Calculated properties

AlBP2 (space group R3m), at 3 GPa | GGA-PBEsol | calculated smallest valence-to-conduction band gap at the same k-point 1.549 eV
KSi (space group P3m1) | r2SCAN+D3(BJ) | V/N 33.4 A^3/atom; vs lab value: KSi (P-43n): volume = 31.40 Å³/atom (293 K, diffraction)
tetragonal AgLaF4 (space group P4/mmm) | LDA | ΔHf -3.18 eV/atom
rhombohedral Ag8SF6 (space group R-3) | B3LYP+SOC | calculated smallest valence-to-conduction band gap at the same k-point 1.618 eV
cubic Sr2RuH6 (space group Fm-3m), biaxially strained by +3% in the (001) plane | GGA-PBEsol | V/N 12.4 A^3/atom; vs lab value: unstrained Sr2RuH6 (Fm-3m): volume = 12.19 Å³/atom (diffraction)
ZrGeSb (space group P4/nmm), +2% uniaxial strain along [001] | r²SCAN | ⟨ε⊥⟩ -0.420 %
monoclinic K2YBiS4 (space group P2/m), +1.5% uniaxial strain parallel to [100] | HSE06 | calculated smallest valence-to-conduction band gap at the same k-point 2.997 eV | elastic strain energy 1.416 meV atom⁻¹ | σ_uniaxial (tensile > 0) 1.145 GPa
trigonal CdBeSeTe (space group P3m1) | r²SCAN (remark: without LO-TO splitting) | highest phonon wavenumber at q = 0 (without LO–TO splitting) 533 cm^-1
rhombohedral Zn3Ga2Se6 (space group R3), +2% uniaxial strain parallel to [0001] | r²SCAN | minimum optical phonon frequency ω_min at the Γ point (imaginary modes negative) 56.18 cm^-1 | mean electronic dielectric constant ε∞ 6.486 | direction-averaged n(0) 2.547
cubic CsCdCl3 (space group Pm-3m) | PET-OMAD-S (machine-learned potential) | ΔHf -1.53 eV/atom; vs lab value: CsCdCl3 (6-layer polytype, P63/mmc): formation enthalpy = -873 kJ/mol (powder, 298.1 K, solution calorimetry)
orthorhombic Mo2Pb3Sb (space group Fmm2) | LDA | DOS near EF (about ±0.2 eV) 0.632 states/eV per atom
Sr2RhGaN (space group P4/mmm) | GGA-PBEsol | minimum optical phonon frequency ω_min at the Γ point (imaginary modes negative) 26.25 cm^-1